Simulation summary

[DFT-PBEsol] monoclinic SiGe5N8 (space group Pm, monoclinic), strained +1.5% in shear between [010] and [001] (remark: doubtful): directionally averaged hole effective mass (harmonic mean) = 5.905 m_0
[DFT-PBE] rhombohedral AlGaO3 (space group R32, rhombohedral) (remark: doubtful): directionally averaged hole effective mass (harmonic mean) = 1.530 m_0
[DFT (LDA)] monoclinic lanthanum tantalate (space group P2_1/c, monoclinic), uniaxial [010] strain of +1%, laterally clamped: directionally averaged hole effective mass (harmonic mean) = 1.820 m_0, elastic strain energy = 0.995 meV/atom, uniaxial stress (tension positive) = 2.846 GPa
[vdW-DF-C09] orthorhombic WMo3S8 (space group Imm2, orthorhombic), -1% equibiaxial strain in (010): directionally averaged hole effective mass (harmonic mean) = 0.730 m_0
[DFT-PBE] hexagonal SiSb2O7 (space group P6_3/m, hexagonal) (remark: doubtful): directionally averaged hole effective mass (harmonic mean) = 3.530 m_0, ν_VRH = 0.336, isotropic aggregate VS = 2.076 km s⁻¹, elastic-constant Debye temperature TD = 280.2 K
[DFT-PBE] tetragonal bismuth oxyselenide (space group I4/mmm, tetragonal), under an applied pressure of 4.5 GPa: directionally averaged hole effective mass (harmonic mean) = 0.495 m_0; vs observed: Bi2O2Se (I4/mmm) at ambient pressure: hole mass 2.41 m_e (single crystal, longitudinal, ARPES)
[PW91] rhombohedral K3SbTe4 (space group R3c, rhombohedral), uniaxial strain ε = -0.8% along [11-20]: directionally averaged hole effective mass (harmonic mean) = 0.941 m_0
[DFT-PBEsol] orthorhombic phosphorus pentaselenide (space group Fdd2, orthorhombic), -2.4% equibiaxial strain in (100): directionally averaged hole effective mass (harmonic mean) = 0.743 m_0, elastic strain energy = 3.064 meV/atom, average in-plane stress (tensile positive) = -0.610 GPa